First-principles data

Task: estimate the DFT (r2SCAN) result for rhombohedral Be<sub>4</sub>B<sub>6</sub>O<sub>12</sub>S in R3c.
Answer: r2SCAN high-frequency relative permittivity 3.26

Q: What does DFT (r2SCAN) give for orthorhombic MgAl<sub>2</sub>SiN<sub>4</sub> in Pmn2<sub>1</sub>?
A: The r2SCAN high-frequency relative permittivity is 4.14.

Task: estimate the DFT (r2SCAN) result for Mg31ZnO32 in Pm-3m.
Answer: r2SCAN high-frequency relative permittivity 3.04

Task: estimate the DFT (r2SCAN) result for monoclinic RbTe<sub>2</sub>O<sub>6</sub> in C2/m.
Answer: r2SCAN high-frequency relative permittivity 4.35

Task: estimate the DFT (r2SCAN) result for hexagonal WSeS in P-6m2.
Answer: r2SCAN high-frequency relative permittivity 12.13

Task: estimate the DFT (r2SCAN) result for LaFe6Pt2TlSb24 in R-3.
Answer: r2SCAN high-frequency relative permittivity 29.35

Task: estimate the DFT (r2SCAN) result for AgMgBeAlTe4 in I-4.
Answer: r2SCAN high-frequency relative permittivity 6.69

Q: What does DFT (r2SCAN) give for Rb3Ca2VMo2O12 in C2?
A: The r2SCAN high-frequency relative permittivity is 2.97.

Q: What does DFT (r2SCAN) give for chalcopyrite ZnGeSb<sub>2</sub>?
A: The r2SCAN high-frequency relative permittivity is 18.37.

Q: What does DFT (r2SCAN) give for triclinic Mg<sub>2</sub>Zr<sub>5</sub>O<sub>12</sub> in P-1?
A: The r2SCAN high-frequency relative permittivity is 4.36.

Q: What does DFT (r2SCAN) give for trigonal BaAs<sub>2</sub>O<sub>6</sub> in P-31m?
A: The r2SCAN high-frequency relative permittivity is 3.29.

Q: What does DFT (r2SCAN) give for Pb2TiO4 in P42/mbc?
A: The r2SCAN high-frequency relative permittivity is 5.80.

Task: estimate the DFT (r2SCAN) result for tetragonal Sr<sub>10</sub>Mg<sub>5</sub>W<sub>3</sub>Mo<sub>2</sub>O<sub>30</sub> in I4/m.
Answer: r2SCAN high-frequency relative permittivity 4.19

Task: estimate the DFT (r2SCAN) result for trigonal YF<sub>3</sub> in P-3c1.
Answer: r2SCAN high-frequency relative permittivity 2.65
Measurements on YF3 (Pnma) find an electronic permittivity of 2.289 (along a, 295 K, polarized infrared reflectance).

Task: estimate the DFT (r2SCAN) result for orthorhombic Tl<sub>2</sub>Zn<sub>3</sub>S<sub>4</sub> in Ibam.
Answer: r2SCAN high-frequency relative permittivity 6.78

Q: What does DFT (r2SCAN) give for monoclinic Ti<sub>3</sub>SnO<sub>7</sub> in P2<sub>1</sub>/m?
A: The r2SCAN high-frequency relative permittivity is 6.27.